{"formula": "rhombohedral Cd₃Zn₂Se₃Te₂", "sg": "R3m", "case": "at 4 GPa", "xc": "r2SCAN meta-GGA", "length of lattice vector a [Å]": 3.936, "cell length c [Å]": 49.31, "mass density [g/cm3]": 7.232, "average distance from each atom to its closest neighbor [Å]": 2.772, "shortest Cd–X distance (X in the first shell) [Å]": 2.778, "longest Cd bond length in the first coordination shell [Å]": 2.953}
{"formula": "monoclinic SnSeTe", "sg": "C2/m", "case": "+1% biaxial strain in the (100) plane, other dimensions held", "xc": "OFR2", "remark": "doubtful: the average over energy may be far from the value at the Fermi level itself, and can even change the other way", "density of states N(E) averaged over approximately E_F ± 0.2 eV [states/eV per atom]": 0.431}
{"formula": "orthorhombic Fe₇Pt", "sg": "Cmmm", "case": "-1% biaxial strain in the (010) plane", "xc": "DFT (PBEsol)", "remark": "doubtful", "E_strain [meV per atom]": 3.218}
{"formula": "BaPb2Te2Se", "sg": "Immm", "xc": "DFT (PBEsol)", "electron band mass [m_0]": 0.18}
{"formula": "monoclinic C₆H₆IAs", "sg": "P2₁/m", "xc": "HSE06+D3", "calculated E_g [eV]": 3.29}
{"formula": "tetragonal Zn₂InAs₂", "sg": "I4/mmm", "xc": "r2SCAN-L", "density of states N(E) averaged over approximately E_F ± 0.2 eV [states/eV per atom]": 0.342}
{"formula": "rhombohedral Li₂HCl", "sg": "R3̄m", "case": "+3% biaxial strain in the (0001) plane, other dimensions held", "xc": "vdW-DF-cx", "remark": "doubtful", "hole conductivity effective mass (directional harmonic mean) [m_0]": 0.870}
{"formula": "monoclinic C₁₈H₁₀Te₂", "sg": "P2₁/c", "xc": "r2SCAN+D4", "E_form [eV per atom]": 0.06}
{"formula": "orthorhombic Mn₄FePd₃", "sg": "Pmmm", "xc": "BEEF-vdW", "calculated E_g [eV]": 0.00}
{"formula": "rhombohedral VMo₂C₂", "sg": "R3̄m", "xc": "r2SCAN+rVV10", "E_form [eV per atom]": -0.30}
{"formula": "Cs2NaNbOBr5", "sg": "I4mm", "xc": "r2SCAN meta-GGA", "E_form [eV per atom]": -1.91}
{"formula": "C15 TiCo₂", "sg": "Fd3̄m", "xc": "TASK", "density of states N(E) averaged over approximately E_F ± 0.2 eV [states/eV per atom]": 1.318}
{"formula": "IrGa", "sg": "Pnma", "xc": "r2SCAN+SOC", "average volume per atom [Å^3/atom]": 15.2, "experiment": "IrGa (Pm-3m): volume = 13.55 Å³/atom (diffraction)"}
{"formula": "orthorhombic Au₃AgIn₃Sn₂", "sg": "C222₁", "xc": "r2SCAN meta-GGA", "mass density [g/cm3]": 10.07, "average distance from each atom to its closest neighbor [Å]": 2.799, "length of lattice vector a [Å]": 6.594, "cell parameter along the b axis [Å]": 19.41, "cell length c [Å]": 6.597}
{"formula": "rhombohedral Cd₃HgZn₄Se₈", "sg": "R3m", "xc": "PET-OMat-S (machine-learned potential)", "E_form [eV per atom]": -0.59}
{"formula": "monoclinic Mo₂WPd₃AlGe₂", "sg": "Pm", "xc": "r2SCAN meta-GGA", "density of states N(E) averaged over approximately E_F ± 0.2 eV [states/eV per atom]": 0.715}